Computed values

SevenNet-0 (machine-learned potential) gives Ni$_{3}$IrSi$_{4}$ (space group Pm, no. 6) a bulk modulus K of 175 GPa.

PBE+D3(BJ) predicts that tantalum ditelluride (space group P6$_{3}$/mmc, no. 194) has an electronic DOS in a window of about ±0.2 eV centered on the Fermi energy of 0.925 states/eV per atom.

DFT (LDA) predicts that ordered Ta$_{0.5}$Nb$_{0.5}$N (space group P$\bar{6}$m2, no. 187) (-2.4% biaxial strain in the (0001) plane) has an electronic DOS in a window of about ±0.2 eV centered on the Fermi energy of 0.070 states/eV per atom.

BLYP gives MgCdTe2 (space group R3m) (remark: without LO-TO splitting) a highest-frequency Γ mode without LO–TO splitting of 236 cm⁻¹.

DFT-PBEsol gives FeCo (space group Cmmm, no. 65) (+0.5% uniaxial strain along [001]) a cell volume per atom of 10.9 Å³/atom. In experiments on unstrained FeCo (Pm-3m), the volume is 11.66 Å³/atom (diffraction).

DFT-PBEsol predicts that ordered Sc$_{0.8}$Al$_{0.2}$N (space group I4/mmm, no. 139) has a heat of formation of -1.88 eV per atom.

DFT-PBE predicts that ScHfMg$_{2}$Ca$_{2}$Ge$_{4}$ (space group Amm2, no. 38) (+1.6% biaxial strain in the (001) plane) has an electronic DOS in a window of about ±0.2 eV centered on the Fermi energy of 0.346 states/eV per atom.

rVV10 predicts that CdSb$_{4}$Te$_{7}$ (space group P$\bar{3}$m1, no. 164) (remark: doubtful) has a single-crystal elastic constant C44 of 16.55 GPa and a ν (Hill average) of 0.310.

HSE06@PBE gives ordered Cd$_{0.5}$Mg$_{0.5}$S$_{0.5}$Se$_{0.5}$ (space group P3m1, no. 156) a calculated E$_{g}$^dir of 2.111 eV.

optB88-vdW gives 3R-WS2 (space group R3m) (at 1 GPa) a cell volume per atom of 18.0 Å³/atom. When WS2 (R3m) at ambient pressure is measured, the volume is 17.74 Å³/atom (diffraction).

SevenNet-0+D3(BJ) (machine-learned potential) gives Au2S (space group Pn-3m) (at 1.5 GPa) a cell volume per atom of 23.8 Å³/atom. As measured, Au2S (Pn-3m) at ambient pressure has a volume of 21.09 Å³/atom (diffraction).

PBE+D3(BJ) predicts that ordered W$_{0.5}$Mo$_{0.5}$Se$_{1.5}$Te$_{0.5}$ (space group P3m1, no. 156) (-3.6% biaxial strain in the (0001) plane) has a CBM effective mass of 0.43 m0.

PET-OMAD-S (machine-learned potential) predicts that NbTaGe (space group P3m1, no. 156) has a single-crystal elastic constant C11 of 197.2 GPa, a single-crystal elastic constant C12 of 122.5 GPa, a single-crystal elastic constant C13 of 159.9 GPa, a single-crystal elastic constant C33 of 227.1 GPa and a single-crystal elastic constant C44 of 59.66 GPa.

DFT-PBE predicts that IrPdGe (space group P-62m) has an electronic DOS in a window of about ±0.2 eV centered on the Fermi energy of 0.647 states/eV per atom.

DFT-r2SCAN predicts that In$_{3}$Au$_{3}$Ti$_{2}$ (space group Amm2, no. 38) (on the lattice of Hf2Au3In3) has an electronic DOS in a window of about ±0.2 eV centered on the Fermi energy of 0.625 states/eV per atom.

DFT-PBEsol gives ferroelectric LiTaO3 (space group R3c) (+1% uniaxial strain along [11-20]) an average transverse strain of -0.193 %.

DFT-r2SCAN gives Co3Pd3In2Bi2 (space group Pmm2) a calculated band-gap energy of 0.00 eV.

HSE06@PBE gives Ga$_{2}$YLaO$_{6}$ (space group P4/mmm, no. 123) a calculated E$_{g}$^dir of 4.893 eV.

rVV10 predicts that Mo$_{2}$TiSn$_{2}$S$_{10}$ (space group P$\bar{3}$m1, no. 164) has a density of 4.264 g cm⁻³, an average nearest-neighbour interatomic distance of 2.514 Å, a unit-cell edge length a of 3.513 Å, a c lattice constant of 29.06 Å and an average Ti-site bond length (6 nearest neighbors) of 2.462 Å.

DFT-PBEsol gives cubic strontium zirconate (space group Pm$\bar{3}$m, no. 221) (at 5 GPa, started as Pmmm) a cell volume per atom of 13.7 Å³/atom. Experimentally, SrZrO3 (Pnma) at ambient pressure has a volume of 13.79 Å³/atom (diffraction).

DFT-PBE gives In$_{5}$N$_{3}$As$_{2}$ (space group I$\bar{4}$m2, no. 119) a heat of formation of 0.14 eV per atom.

DFT-PBE gives YGe$_{2}$TaO$_{8}$ (space group I$\bar{4}$m2, no. 119) (remark: doubtful) a CBM effective mass of 0.45 m0.

DFT-PBEsol predicts that Sc2CaHfO6 (space group R-3) (at 3 GPa) has a calculated E$_{g}$^dir of 4.491 eV.

DFT-PBE gives AgAlTe2 (space group R-3m) a lowest zone-centre optic mode frequency (negative when imaginary) of 52.25 cm⁻¹.

r2SCAN+rVV10 predicts that NbW$_{3}$S$_{4}$Te$_{4}$ (space group Pm, no. 6) has an electronic DOS in a window of about ±0.4 eV centered on the Fermi energy of 0.326 states/eV per atom.

GFN1-xTB (tight binding) gives SiSn (space group P63mc) a cell volume per atom of 27.5 Å³/atom.

DFT-r2SCAN predicts that ordered Si$_{2.5}$Ge$_{0.5}$N$_{4}$ (space group Cc, no. 9) (+2% biaxial strain in the (001) plane, other dimensions held) has a calculated band-gap energy of 4.39 eV.

DFT-PBE predicts that SnSi2O6 (space group C222) (at 2.5 GPa) has a unit-cell edge length a of 5.215 Å, a cell length b of 9.435 Å, a c lattice constant of 5.875 Å, a density of 3.112 g cm⁻³, an average nearest-neighbour interatomic distance of 1.654 Å and a shortest Sn–X distance (X in the first shell) of 1.937 Å.

DFT-PBEsol predicts that CsCl-type PdMn (+2% uniaxial strain along [001]) has a net magnetization of 0.00 Bohr magnetons per atom.

DFT-r2SCAN predicts that InPS$_{4}$ (space group I$\bar{4}$, no. 82) (+0.75% biaxial strain in the (100) plane) has a calculated E$_{g}$^dir of 2.886 eV. When unstrained InPS4 (I-4) is measured, the band gap is 3.44 eV.

DFT-PBE gives Al2CO (space group R3m) a cell volume per atom of 11.6 Å³/atom.

DFT-r2SCAN predicts that NiMnAgF$_{6}$ (space group P4$_{2}$nm, no. 102) has a largest on-site spin moment of 4.160 μ_B.